Calculated properties

2H-TaS2 (space group P6_3/mmc, No. 194), sheet, 1 monolayer by MS2 => work function φ 6.1 eV [measured: TaS2 (P63/mmc): work function 5.6 eV]
HfNiGeSi (space group P21/m), (010) surface, 7.3 Å film by PET-OMat-S (machine-learned potential) => surface energy γ 1.5 J m⁻²
(110)-oriented chalcopyrite ZnSnAs2 surface, 6.2 Å thick layer by DFT (r2SCAN) => average distance from each atom to its closest neighbor 2.488 Å, distance between the top and bottom atomic planes of the slab 4.636 Å, minimum interatomic distance 2.427 Å
(010)-oriented orthorhombic ordered Sn0.25Si0.75 surface (space group Fmm2, No. 42), hydrogen-terminated film, 9.6 Å thick by DFT (r2SCAN) => VBM depth below vacuum 4.6 eV
monoclinic ordered Ba0.5Ca0.5Sb2 (space group Pm, No. 6), cadmium replacing antimony (site 4 of 4), substitution level 1/16 by DFT (PBE) => ΔE_sub 0.2 eV
(11-20)-oriented rhombohedral ordered CdSe0.5Te0.5 surface (space group R3m, No. 160), 6.8 Å thick layer by HSE06@PBE => VBM depth below vacuum 5.9 eV
(11-20)-oriented trigonal Cu2GaAlO4 surface (space group P-3m1, No. 164), 5.8 Å thick layer by DFT (PBE) => electron affinity (EA) 3.8 eV
dwornikite (H2NiSO5) by DFT (PBE) => enthalpy of formation -1.1 eV atom⁻¹
trigonal Bi3Te2Se (space group P3m1, No. 156) by MACE-MPA-0+D3(BJ) (machine-learned potential) => C44 26.45 GPa, Poisson's ratio from the Hill-averaged bulk and shear moduli 0.313
LaY2ScO6 (space group R3) by DFT (r2SCAN) (remark: doubtful: it includes the strain energy of another functional's geometry) => enthalpy of formation -3.8 eV atom⁻¹
rhombohedral Sb2S3 (space group R-3m, No. 166), sheet, 1 monolayer by DFT (LDA) => theoretical minimum direct band gap 0.966 eV [measured: bulk Sb2S3 (Pnma): smallest direct gap 1.72 eV (single crystal, optical absorption)]
orthorhombic Li4SiCPN3 (space group Amm2, No. 38) by vdW-DF-cx => atomic volume 17 Å³/atom
monoclinic Ta3TiGe2Si6 (space group C2, No. 5) by PET-OMat-S (machine-learned potential) => enthalpy of formation -0.4 eV atom⁻¹
monoclinic SnSSe (space group Cm, No. 8), sheet, 2 layers thick by vdW-DF-C09 (remark: doubtful) => electron affinity (EA) 5.4 eV
trigonal Ga4Al2N3P3 (space group P3m1, No. 156), carbon replacing nitrogen (site 1 of 3), with 11.1% carbon by DFT (PBEsol) => theoretical occupied-unoccupied gap 0.000 eV
1T-SnSe2 (space group P-3m1, No. 164) by r2SCAN+D3(BJ) => lattice constant a 3.826 Å, unit-cell parameter c 6.221 Å [measured: a = 3.81, c = 6.14 Å (single crystal)]